crystal & symmetry & case & measured & theory & calculated band gap [eV] \\
\hline
rhombohedral Zn$_3$Ga$_2$O$_6$ & R3m & +2% biaxial strain in the (0001) plane, other dimensions held & - & GGA-PBE & 0.8 \\
Fe7W & Im-3m & - & - & LDA (VWN) & 0.0 \\
KTaO3 & Pm-3m & - & band gap 3.5 eV (powder, diffuse reflectance) & HSE06@PBE & 4.0 \\
Mo2Se3Te & Imm2 & +1.5% biaxial strain in the (010) plane, other dimensions held & Mo2Se3Te (alloy, P63/mmc): optical gap 1.42 eV (1 layer, photoluminescence peak) & PBE+D3(BJ) & 0.7 \\
GeSi2O6 & C2 & - & - & SCAN & 5.2 \\
GeSe & - & nanosheet, +2.25% biaxial strain in its plane & - & HSEsol & 1.1 \\
LaOI & P4/nmm & - & optical gap 4.82 eV (powder, diffuse reflectance edge) & PBE+D3(BJ) & 3.2 \\
trigonal PbSi$_2$C$_3$ & P3m1 & - & - & HSE06+D3(BJ) & 1.1 \\
cubic Mg$_4$Ag$_3$Au & Im$\bar{3}$m & -0.75% biaxial strain in the (001) plane & - & vdW-DF & 0.0 \\
orthorhombic HgZn$_3$Se$_2$Te$_2$ & Pmm2 & +1.5% uniaxial strain along [100], other dimensions held & - & PBEsol+D3(BJ) & 0.3 \\
MgPbO$_2$ & - & nanosheet, +1.5% biaxial strain in its plane & - & PBE0@PBE & 4.4 \\
Hf3ZrS8 & Amm2 & - & - & GGA-PBEsol & 0.6 \\
CuCl & P4/nmm & - & CuCl (zincblende, F-43m): band gap 3.4 eV & HSE06 hybrid DFT & 1.8 \\
tetragonal HfZrC$_2$O$_8$ & I$\bar{4}$m2 & at 1.5 GPa & - & HSE06@PBE & 6.5 \\
monoclinic InAl$_3$N$_4$ & Cm & -3% uniaxial strain along [010] & - & GGA-PBEsol & 2.0 \\
hexagonal Mn$_2$SeTe & P$\bar{6}$m2 & -0.5% biaxial strain in the (11-20) plane & Mn2SeTe (alloy, P63mc): band gap 2.7 eV (film, UV-visible optical transmission) & DFT-LDA & 0.0 \\
CuAsF4 & R-3m & - & - & HSE03 & 1.8 \\
rhombohedral LuAl$_3$O$_6$ & R3 & +2.25% biaxial strain in the (11-20) plane, other dimensions held & - & GGA-PBE & 4.5 \\
trigonal Sc$_2$Ge$_2$Se$_5$ & P$\bar{3}$m1 & - & - & DFT-LDA & 0.7 \\
orthorhombic AlPS$_4$ & I222 & - & - & HSE06 hybrid DFT & 3.6 \\
hexagonal CdSiSe$_2$ & P$\bar{6}$m2 & on the lattice of CdSiS2 & - & rSCAN & 0.0 \\
A-type Lu$_2$O$_3$ & P$\bar{3}$m1 & - & Lu2O3 (cubic, Ia-3): band gap 5.8 eV & HSE06@PBE & 5.8 \\
rhombohedral CaCo$_4$O$_8$ & R$\bar{3}$m & - & - & GGA-PBEsol & 0.0 \\
rutile SnO$_2$ & - & - & band gap 3.6 eV (n-type) & DFT-LDA & 1.1 \\